Calculated properties

monoclinic Mo4 S3 Se5 in Pm, no. 6 (ε_[100] = +1%, uniaxial) was studied in GFN1-xTB (tight binding) (remark: doubtful: it relaxed to a cell whose proportions differ from the given one's by over 8%), where its calculated minimum direct energy gap equals 1.120 eV.

B1 cesium chloride was studied in LDA, where its static dielectric constant ε0 equals 5. When CsCl (phase not stated) is measured, the static permittivity is 7.2 (single crystal, low frequency).

trigonal C1 Si3 in P3m1, no. 156 (ε_biax = +1.6% in the (0001) plane) was studied in r²SCAN, where its a equals 3.475 Å, its lattice constant c equals 17.72 Å, its mass density equals 2.588 g/cc, its ⟨dNN⟩ equals 2.053 Å, its minimum first-shell distance around Si equals 1.925 Å and its longest Si–neighbour distance in the first coordination sphere equals 2.353 Å.

Within rigid-ion Morse (force field), monoclinic O8 Ti3 Zr1 in P2, no. 3 (under 5 GPa) is found to have a lowest optical phonon frequency at Γ (imaginary shown as negative) of 218.1 cm⁻¹.

A two-dimensional crystal of tin telluride (SnTe) was studied in LDA, where its a equals 4.433 Å, its unit cell dimension b equals 4.435 Å, its ⟨dNN⟩ equals 2.884 Å and its thickness t measured between outermost atomic centres equals 3.143 Å.

Within GGA-PBEsol, monoclinic Ag3 Au2 Ga2 In5 in Cm, no. 8 is found to have an average distance from the Ga site to the atoms in its nearest-neighbour shell of 3.085 Å.

Within GGA-PBE, tetragonal Ba5 Si3 in I4/mcm, no. 140 is found to have a ΔEf of -0.3 eV per atom. In experiments on Ba5 Si3 (P4/ncc), the formation enthalpy is -339.2 kJ/mol (powder, Knudsen effusion vapour pressures).

cubic Br6 P1 Rb3 in Fm3̄m, no. 225 (under 1 GPa) was studied in LDA, where its calculated minimum direct energy gap equals 2.427 eV.

Within SevenNet-l3i5 (machine-learned potential), monoclinic Cu1 F1 I2 V1 in C2/m, no. 12 (under 1.5 GPa) is found to have an atomic volume of 23 Å^3/atom.

Within GGA-PBEsol, rhombohedral Cd3 Mg2 S4 Se1 in R3m, no. 160 is found to have an atomic volume of 25 Å^3/atom.

tetragonal Ba2 Nb1 O6 Ru1 in P4/mmm, no. 123 (ε_[110] = +3%, uniaxial) was studied in HSE03, where its maximum atom-resolved spin moment equals 0.839 μB.

Within GGA-PBEsol, Cu6AlSn in Pmm2 is found to have an a of 4.239 Å, a unit cell dimension b of 5.317 Å, a lattice constant c of 4.589 Å, a mass density of 8.461 g/cc and a ⟨dNN⟩ of 2.559 Å.

cubic strontium fluoride was studied in GGA-PBEsol, where its lowest optical phonon frequency at Γ (imaginary shown as negative) equals 213.1 cm⁻¹, its average electronic part of the relative permittivity equals 2.280, its orientationally averaged refractive index in the long-wavelength limit equals 1.510 and its Δn (ne − no) equals 0.000. Measurements on it find an electronic permittivity of 2.07 (fluorite, 80 K) and a refractive index of 1.43 (single crystal, at 1064 nm).

Within GGA-PBE, trigonal Mo3 Re1 S5 Te3 in P3m1, no. 156 (remark: doubtful: it includes the strain energy of another functional's geometry) is found to have a ΔEf of -0.5 eV per atom.

Within HSE06@PBE, a two-dimensional crystal of Al2 Br1 P1 is found to have a calculated energy band gap of 1.0 eV.

Ga4Te2SeS in P3m1 (-0.8% uniaxial strain along [11-20]) was studied in MACE-MPA-0+D3(BJ) (machine-learned potential), where its strain energy per atom equals 0.321 meV/atom and its longitudinal stress in uniaxial tension (+) or compression (−) equals -0.489 GPa.

trigonal N8 V1 Zr7 in P3̄m1, no. 164 (same cell size and shape as VMo₇N₈) was studied in GGA-PBEsol, where its density of electronic states g(E) within roughly 0.4 eV on either side of the Fermi level equals 0.435 states/eV per atom, its DOS spin polarization near EF equals 1.18 % and its maximum atom-resolved spin moment equals 0.530 μB.

Within RPBE, trigonal Al1 As1 P1 Sb1 in P3m1, no. 156 (remark: doubtful: it relaxed to a cell whose proportions differ from the given one's by over 8%) is found to have a calculated minimum direct energy gap of 0.961 eV.

rhombohedral Cd1 P1 Sb1 Sn1 in R3m, no. 160 was studied in PBE+D3(BJ), where its G_Hill equals 17.80 GPa, its Hill-averaged Young's modulus equals 47.12 GPa, its elastic stiffness constant C11 equals 83.99 GPa, its elastic stiffness constant C12 equals 38.06 GPa, its elastic stiffness constant C13 equals 20.40 GPa and its elastic stiffness constant C33 equals 77.72 GPa.

Within PET-MAD-S 1.6 (machine-learned potential), tetragonal titanium aluminide (TiAl) in P4/nmm, no. 129 (remark: doubtful: it relaxed to a cell whose proportions differ from the given one's by over 8%) is found to have an atomic volume of 16 Å^3/atom.

Within PBE+D3(BJ), β-indium monoselenide is found to have an atomic volume of 30 Å^3/atom.

monoclinic Pt1 S4 Ta1 in P2/m, no. 10 was studied in LDA, where its atomic volume equals 18 Å^3/atom.

Within GGA-PBE, monoclinic Ba2 La1 Nb1 O6 in C2/m, no. 12 (ε_biax = -3.6% in the (001) plane) is found to have a hole effective mass (harmonic mean over directions) of 2.250 mₑ, a strain energy per atom of 23.31 meV/atom and a mean in-plane stress σ∥ (positive = tensile) of -6.470 GPa.

A sheet of BiSbTe3 was studied in GGA-PBE, where its lowest optical phonon frequency at Γ (imaginary shown as negative) equals 41.43 cm⁻¹.